First-principles data

[PBE+D3(BJ)] trigonal Pt4S2Se3Te3 in P3m1, #156 (remark: doubtful: it relaxed to a cell whose proportions differ from the given one's by over 8%): ΔE_f = -0.4 eV/atom
[PBE+D3(BJ)] monoclinic niobium tin sulfide NbSnS4 in C2/m, #12: ΔE_f = -0.8 eV/atom
[AM05] orthorhombic manganese arsenide MnAs in Pnma, #62 (remark: doubtful: it includes the strain energy of another functional's geometry): ΔE_f = -0.2 eV/atom; vs experiment: MnAs (P63/mmc): formation enthalpy -13.7 kcal/mol (298 K)
[LDA] monoclinic Cd2Al4Se3S5 in Cm, #8: ΔE_f = -1.0 eV/atom
[PBE] rhombohedral sodium tantalum oxide NaTaO3 in R3c, #161 (remark: doubtful: it includes the strain energy of another functional's geometry): ΔE_f = -2.6 eV/atom; vs experiment: NaTaO3 (orthorhombic perovskite, Pnma): formation enthalpy -1378 kJ/mol (powder, 298 K, oxide melt solution calorimetry with thermochemical cycle)
[PBE+D3] tetragonal gallium aluminum phosphide GaAl2P3 in I-4m2, #119 (remark: doubtful: it includes the strain energy of another functional's geometry): ΔE_f = -0.6 eV/atom
[LDA] orthorhombic palladium platinum silicide PdPtSi2 in Pmc2_1, #26: ΔE_f = -0.7 eV/atom
[SevenNet-l3i5 (machine-learned potential)] cubic K2SiF6 in Fm-3m: ΔE_f = -3.2 eV/atom; vs experiment: formation enthalpy -2956 kJ/mol (298 K)
[LDA] monoclinic Sn3SeTe2 in C2/m, #12: ΔE_f = -0.3 eV/atom
[PBE] triclinic GaAl4As2P3 in P1, #1 (remark: doubtful: it includes the strain energy of another functional's geometry): ΔE_f = -0.5 eV/atom
[PBE] TlSbPBr in R3m (remark: doubtful: it includes the strain energy of another functional's geometry): ΔE_f = -0.3 eV/atom
[PBEsol] Ge4TeSe3 in R3m: ΔE_f = -0.2 eV/atom